Mn4Co2PdNi (Amm2) | PBEsol (remark: doubtful: the cells may differ in a second way, such as a distortion that only some of them made, so their differences needn't come from the stated change) | volume: 12 A^3/atom
PrMo2Si2C (P4/mmm), -0.75% biaxial strain in the (001) plane | vdW-DF3-opt1 | volume: 16 A^3/atom [measured: unstrained PrMo2Si2C (P4/mmm): volume = 16.01 Å³/atom (295 K, diffraction)]
In2NaBr3 (Immm) | SevenNet-0 (machine-learned potential) | volume: 34 A^3/atom
Al5NPSb3 (Cm) | PBEsol | volume: 22 A^3/atom
SnO (Pca2_1), uniaxial strain ∥ [100]: +1.5% | r2SCAN+rVV10 | volume: 19 A^3/atom [measured: unstrained SnO (P4/nmm): volume = 17.48 Å³/atom (diffraction)]
wurtzite MgTe, uniaxial strain ∥ [11-20]: -3% | MS0 | volume: 34 A^3/atom [measured: unstrained MgTe (P63mc): volume = 33.00 Å³/atom (diffraction)]
BiFeO4 (I4_1/a) | PBEsol | volume: 12 A^3/atom
NbAlRu (Pmma) | SCAN+rVV10 | volume: 15 A^3/atom